DFT results

Q: What does DFT-r2SCAN give for BaN3NpZn (P2_1/m, #11)?
A: The atomic volume is 16.3 A^3/atom.

Q: What does r2SCAN+rVV10 give for BiBr4O4Y3 (P4mm, #99)?
A: The atomic volume is 20.2 A^3/atom.

Task: estimate the DFT-r2SCAN result for CuMnS2 (I-42d, #122).
Answer: atomic volume 18.9 A^3/atom

Task: estimate the DFT-PBEsol result for BIrMg (P6_222, #180).
Answer: atomic volume 12.5 A^3/atom

Q: What does r2SCANh give for B13Li3N14 (P2_1, #4)?
A: The atomic volume is 9.6 A^3/atom.

Q: What does DFT-PBE give for magnesium acetylide (P4_2/mnm, #136)?
A: The atomic volume is 12.9 A^3/atom.

Task: estimate the r2SCAN+U result for CoHfLu2O6 (P2_1/c, #14).
Answer: atomic volume 11.9 A^3/atom

Task: estimate the DFT-PBE result for AlB2-type vanadium diboride.
Answer: atomic volume 7.8 A^3/atom
Measurements on VB2 (P6/mmm) find a volume of 7.82 Å³/atom (diffraction).

Q: What does DFT-PBE give for Fe2P2Th (I4/mmm, #139)?
A: The atomic volume is 15.3 A^3/atom.

Q: What does DFT-r2SCAN give for Co2NbPt (I-4m2, #119)?
A: The atomic volume is 13.6 A^3/atom.

Task: estimate the DFT-r2SCAN result for AlB4Gd (Cmmm, #65).
Answer: atomic volume 10.3 A^3/atom

Task: estimate the HSEsol result for AgBr6Cs2Cu (I4/mmm, #139).
Answer: atomic volume 30.9 A^3/atom

Task: estimate the DFT-PBEsol result for K2O3(ClO4) (Pmn21).
Answer: atomic volume 17.1 A^3/atom

Q: What does DFT-r2SCAN give for Co7Ge (Cmmm, #65)?
A: The atomic volume is 11.3 A^3/atom.

Q: What does DFT-r2SCAN give for CaFe2Se4 (C2/c, #15)?
A: The atomic volume is 26.6 A^3/atom.

Task: estimate the DFT-r2SCAN result for Ca2Cu(AsO4)2·2H2O (P2_1/c, #14).
Answer: atomic volume 10.7 A^3/atom